Calculated properties

Task: estimate the PET-OMAD-S (machine-learned potential) result for HgKNaTe2 [P-4m2].
Answer: elastic stiffness coefficient c44 4.78 GPa, ν_VRH 0.386, polycrystalline longitudinal elastic wave velocity vl 2.574 km/s, isotropic aggregate VS 1.109 km/s and Debye temperature from elastic constants 112.6 K

Measurements on Pt (Fm-3m) find a C44 of 77 GPa (extrapolated to 0 K), a Poisson's ratio of 0.38 (fcc, commercial purity), a longitudinal speed of sound of 3.96 km/s (298 K), a transverse speed of sound of 1.76 km/s and a Debye temperature of 240 K (compiled low-temperature limit).
Q: What does DFT-r2SCAN give for Pt?
A: The elastic stiffness coefficient c44 is 60.64 GPa, the ν_VRH is 0.408, the polycrystalline longitudinal elastic wave velocity vl is 4.028 km/s, the isotropic aggregate VS is 1.590 km/s and the Debye temperature from elastic constants is 216.2 K.

Task: estimate the MACE-MPA-0 (machine-learned potential) result for GaBN2 [P3m1].
Answer: elastic stiffness coefficient c44 79.90 GPa, ν_VRH 0.322, empirical-model Hv 11.97 GPa, polycrystalline longitudinal elastic wave velocity vl 7.639 km/s, isotropic aggregate VS 3.913 km/s and Debye temperature from elastic constants 634.5 K

Q: What does MACE-MPA-0 (machine-learned potential) give for NbCo2Cu [P3m1]?
A: The elastic stiffness coefficient c44 is 45.13 GPa, the ν_VRH is 0.363, the polycrystalline longitudinal elastic wave velocity vl is 4.800 km/s, the isotropic aggregate VS is 2.223 km/s and the Debye temperature from elastic constants is 314.4 K.

Task: estimate the DFT-PBE result for ordered Ba0.75Ca0.25Cl2 [Pm-3m].
Answer: elastic stiffness coefficient c44 5.64 GPa, ν_VRH 0.361, polycrystalline longitudinal elastic wave velocity vl 3.690 km/s, isotropic aggregate VS 1.723 km/s and Debye temperature from elastic constants 183.1 K

Task: estimate the SevenNet-l3i5+D3(BJ) (machine-learned potential) result for ordered AlTe0.25Se0.25S0.5 [P3m1].
Answer: elastic stiffness coefficient c44 4.94 GPa

Q: What does PET-OMat-S (machine-learned potential) give for ordered Cd0.2Zn0.8O [I-4m2]?
A: The elastic stiffness coefficient c44 is 49.29 GPa, the ν_VRH is 0.366, the polycrystalline longitudinal elastic wave velocity vl is 5.408 km/s, the isotropic aggregate VS is 2.489 km/s and the Debye temperature from elastic constants is 353.2 K.

Task: estimate the PET-OMAD-S (machine-learned potential) result for InGa2SbAs2 [P3m1].
Answer: elastic stiffness coefficient c44 25.22 GPa, ν_VRH 0.290, empirical-model Hv 3.742 GPa, polycrystalline longitudinal elastic wave velocity vl 3.901 km/s, isotropic aggregate VS 2.122 km/s and Debye temperature from elastic constants 236.6 K

Task: estimate the PET-OMat-S (machine-learned potential) result for Co3Cu4 [R-3m].
Answer: elastic stiffness coefficient c44 54.21 GPa

Q: What does SevenNet-0 (machine-learned potential) give for CaHgOS [P63mc]?
A: The elastic stiffness coefficient c44 is 27.10 GPa, the ν_VRH is 0.319, the polycrystalline longitudinal elastic wave velocity vl is 4.254 km/s, the isotropic aggregate VS is 2.192 km/s and the Debye temperature from elastic constants is 266.9 K.

Experiment gives Ag (Fm-3m) a C44 of 46.1 GPa (fcc, 298 K).
Q: What does DFT-PBEsol give for Ag?
A: The elastic stiffness coefficient c44 is 53.70 GPa.

Task: estimate the PET-OMat-S (machine-learned potential) result for ordered Sn0.1Si0.9 [I-4].
Answer: elastic stiffness coefficient c44 64.94 GPa, ν_VRH 0.226, empirical-model Hv 8.093 GPa, polycrystalline longitudinal elastic wave velocity vl 7.282 km/s, isotropic aggregate VS 4.335 km/s and Debye temperature from elastic constants 512.8 K

Task: estimate the PET-OMAD-S (machine-learned potential) result for MoReO6 [P4mm].
Answer: elastic stiffness coefficient c44 67.32 GPa, ν_VRH 0.288, polycrystalline longitudinal elastic wave velocity vl 7.942 km/s, isotropic aggregate VS 4.332 km/s and Debye temperature from elastic constants 605.7 K

Task: estimate the MACE-MPA-0 (machine-learned potential) result for V4TaC5 [I4/mmm].
Answer: elastic stiffness coefficient c44 148.6 GPa, ν_VRH 0.249, polycrystalline longitudinal elastic wave velocity vl 8.661 km/s, isotropic aggregate VS 5.004 km/s and Debye temperature from elastic constants 780.1 K

Task: estimate the PET-OMAD-S (machine-learned potential) result for ordered Sc0.5Al0.5N [R-3m].
Answer: elastic stiffness coefficient c44 129.4 GPa

Q: What does SevenNet-l3i5 (machine-learned potential) give for Pd6PtFe7 [P4/mmm]?
A: The elastic stiffness coefficient c44 is 68.38 GPa, the ν_VRH is 0.358, the polycrystalline longitudinal elastic wave velocity vl is 4.649 km/s, the isotropic aggregate VS is 2.184 km/s and the Debye temperature from elastic constants is 303.3 K.

Task: estimate the MACE-MPA-0 (machine-learned potential) result for In2AuCoLi4 [R3m].
Answer: elastic stiffness coefficient c44 22.72 GPa

Q: What does SevenNet-0 (machine-learned potential) give for ordered Sn0.5Ge2.5Pb2 [I-4m2]?
A: The elastic stiffness coefficient c44 is 9.47 GPa, the ν_VRH is 0.400, the polycrystalline longitudinal elastic wave velocity vl is 2.868 km/s, the isotropic aggregate VS is 1.173 km/s and the Debye temperature from elastic constants is 123.1 K.

In experiments on Cu (Fm-3m), the C44 is 75 GPa (from elastic measurements), the Poisson's ratio is 0.34 (fcc, 298 K), the longitudinal speed of sound is 4600 m/s, or 4.6 km/s (293 K), the transverse speed of sound is 2.33 km/s (293 K, ultrasonic) and the Debye temperature is 310 K (fcc, 298 K).
Q: What does DFT (LDA) give for Cu [Fm-3m]?
A: The elastic stiffness coefficient c44 is 98.20 GPa, the ν_VRH is 0.347, the polycrystalline longitudinal elastic wave velocity vl is 5.291 km/s, the isotropic aggregate VS is 2.559 km/s and the Debye temperature from elastic constants is 385.6 K.

Task: estimate the MACE-MPA-0+D3(BJ) (machine-learned potential) result for ordered InSe0.875S0.125 [P3m1].
Answer: elastic stiffness coefficient c44 9.40 GPa and ν_VRH 0.269

Task: estimate the PET-OMat-S (machine-learned potential) result for VTiC [P3m1].
Answer: elastic stiffness coefficient c44 36.31 GPa, ν_VRH 0.346, polycrystalline longitudinal elastic wave velocity vl 7.039 km/s, isotropic aggregate VS 3.419 km/s and Debye temperature from elastic constants 499.9 K

Measurements on CdTe (F-43m) find a C44 of 19.9 GPa (cubic, single crystal).
Q: What does DFT-r2SCAN give for zinc-blende CdTe [F-43m]?
A: The elastic stiffness coefficient c44 is 19.87 GPa.

Task: estimate the PET-MAD-S 1.6+D3(BJ) (machine-learned potential) result for GaAlAs2 [P3m1].
Answer: elastic stiffness coefficient c44 32.42 GPa, ν_VRH 0.258, empirical-model Hv 6.076 GPa, polycrystalline longitudinal elastic wave velocity vl 5.215 km/s, isotropic aggregate VS 2.977 km/s and Debye temperature from elastic constants 348.7 K

Task: estimate the MACE-MPA-0 (machine-learned potential) result for ordered RuSn0.25Si0.75 [R3].
Answer: elastic stiffness coefficient c44 87.29 GPa, ν_VRH 0.263, polycrystalline longitudinal elastic wave velocity vl 5.720 km/s, isotropic aggregate VS 3.245 km/s and Debye temperature from elastic constants 441.4 K

Task: estimate the SevenNet-0 (machine-learned potential) result for Co8TiNb2Ta [P3m1].
Answer: elastic stiffness coefficient c44 34.27 GPa

Q: What does MACE-MPA-0 (machine-learned potential) give for Nb3TaC3 [R3m]?
A: The elastic stiffness coefficient c44 is 30.68 GPa.

Q: What does PET-MAD-S 1.6 (machine-learned potential) give for Y2ScAlN4 [R3m]?
A: The elastic stiffness coefficient c44 is 122.4 GPa, the ν_VRH is 0.249, the polycrystalline longitudinal elastic wave velocity vl is 7.791 km/s, the isotropic aggregate VS is 4.505 km/s and the Debye temperature from elastic constants is 646.5 K.

Q: What does MACE-MPA-0+D3(BJ) (machine-learned potential) give for Ta2BaLi2O7 [I4/mmm]?
A: The elastic stiffness coefficient c44 is 82.15 GPa, the ν_VRH is 0.250, the polycrystalline longitudinal elastic wave velocity vl is 5.354 km/s, the isotropic aggregate VS is 3.090 km/s and the Debye temperature from elastic constants is 442.4 K.

Q: What does PET-MAD-S 1.6 (machine-learned potential) give for SbVC2 [P63mc]?
A: The elastic stiffness coefficient c44 is 37.48 GPa, the ν_VRH is 0.333, the polycrystalline longitudinal elastic wave velocity vl is 6.231 km/s, the isotropic aggregate VS is 3.118 km/s and the Debye temperature from elastic constants is 433.0 K.

Task: estimate the SevenNet-l3i5 (machine-learned potential) result for Co3PdSi4 [R3].
Answer: elastic stiffness coefficient c44 45.41 GPa

Q: What does MACE-MPA-0 (machine-learned potential) give for Sn3PbBa2O9 [P4/mmm]?
A: The elastic stiffness coefficient c44 is 79.26 GPa, the ν_VRH is 0.252, the polycrystalline longitudinal elastic wave velocity vl is 5.686 km/s, the isotropic aggregate VS is 3.274 km/s and the Debye temperature from elastic constants is 444.5 K.

Q: What does SevenNet-l3i5 (machine-learned potential) give for LaCsCl4 [R-3m] (on the lattice of CsLuCl4)?
A: The elastic stiffness coefficient c44 is 14.24 GPa.